Calculated properties

- TiTa3C3Si (No. 8): GGA-PBEsol volume per atom 12.8 A^3/atom
- Hf2As (No. 139): GGA-PBEsol volume per atom 18.7 A^3/atom
- Al3Co3VNb2Li3 (No. 9): CAM-B3LYP volume per atom 12.6 A^3/atom
- CaAg2TeSe4 (Imma): PET-OMAD-S (machine-learned potential) volume per atom 22.8 A^3/atom
- Pt5PdFe2V (No. 42): MACE-MPA-0 (machine-learned potential) volume per atom 14.5 A^3/atom
- Hf2PbSrO6 (No. 8): SevenNet-l3i5 (machine-learned potential) volume per atom 15.5 A^3/atom
- Sn3PdPt2La2Ca (No. 38): PET-OMat-S (machine-learned potential) volume per atom 23.7 A^3/atom
- BiSc4Te3 (No. 65): GGA-PBEsol volume per atom 24.9 A^3/atom
- Sn2HfBaO7 (No. 5): MACE-MPA-0 (machine-learned potential) volume per atom 16.6 A^3/atom
- B2AlIn5Sb4As4 (No. 44): GGA-PBEsol volume per atom 26.1 A^3/atom
- zinc metastannate (ZnSnO3) (No. 30): GGA-PBEsol volume per atom 11.0 A^3/atom
- Al2Cu2Pt3Pd (No. 42): r²SCAN volume per atom 13.7 A^3/atom
- Ti2Mg2BaO7 (No. 35): SevenNet-l3i5 (machine-learned potential) volume per atom 12.0 A^3/atom
- In2GaN3 (No. 44): HSE volume per atom 14.0 A^3/atom
- IrCs4SO3 (No. 8): GGA-PBEsol volume per atom 27.9 A^3/atom
- Zr4Ti3HfO4 (No. 156): r²SCAN volume per atom 14.5 A^3/atom
- Fe7Mn (No. 139): MACE-MPA-0 (machine-learned potential) volume per atom 11.7 A^3/atom
- TaMoN (P4/nmm): r2SCAN+SOC volume per atom 12.3 A^3/atom; vs expt.: volume 12.34 Å³/atom (diffraction)
- Cu4PtRh (No. 123): PET-MAD-S 1.6 (machine-learned potential) volume per atom 12.6 A^3/atom
- tetragonal yttrium niobate (No. 88): r²SCAN volume per atom 12.4 A^3/atom; vs expt.: YNbO4 (C2/c): volume 12.36 Å³/atom (diffraction)
- NiHf2GeSi (No. 12): SevenNet-l3i5 (machine-learned potential) volume per atom 16.1 A^3/atom
- MnTi2S4 (C2/m): PET-OMat-S (machine-learned potential) volume per atom 17.1 A^3/atom
- PbFrCO3F (No. 187): GGA-PBEsol volume per atom 18.2 A^3/atom
- Ni4S (P-421c): PET-OMat-S (machine-learned potential) volume per atom 11.2 A^3/atom